formula & symmetry & system & experiment & theory & mean atomic volume [A^3/atom] \\
\hline
ScAgO2 & P63/mmc & - & - & PET-OMat-S (machine-learned potential) & 14 \\
Cu3Au-type Pt$_{3}$Zn & - & - & volume = 14.75 Å³/atom (diffraction) & CHGNet 0.3.0 (machine-learned potential) & 15 \\
trirutile zinc tantalate & - & - & ZnTa2O6 (Pbcn): volume = 11.32 Å³/atom (diffraction) & MACE-MPA-0 (machine-learned potential) & 12 \\
fcc platinum & - & - & volume = 15.08 Å³/atom (diffraction) & revTPSS & 15 \\
MgZnO2 & P3m1 & -2.25% biaxial strain in the (0001) plane & - & PET-OMAD-S (machine-learned potential) & 12 \\
TaNbP$_{2}$ & Imm2 & - & - & r2SCAN meta-GGA & 16 \\
SrFeCO$_{2}$ & P4/mmm & +0.75% uniaxial deformation along [001] & - & DFT (PBE) & 12 \\
V$_{3}$TlO$_{7}$ & P2$_{1}$/m & - & - & PBE+U & 13 \\
indium oxyfluoride & Fddd & (010) biaxial strain, ε = +1.5% & unstrained InOF (Fddd): volume = 12.48 Å³/atom (diffraction) & DFT (PBE) & 13 \\
Th$_{2}$AsN$_{2}$ & I4/mmm & at p = 2 GPa & - & r2SCAN+rVV10 & 20 \\
CuAu-type MgIn & - & (110) biaxial strain, ε = -2% & unstrained MgIn (P4/mmm): volume = 23.03 Å³/atom (diffraction) & AM05 & 22 \\
Ag6InSn & P4/mmm & - & - & PET-OMat-S (machine-learned potential) & 19 \\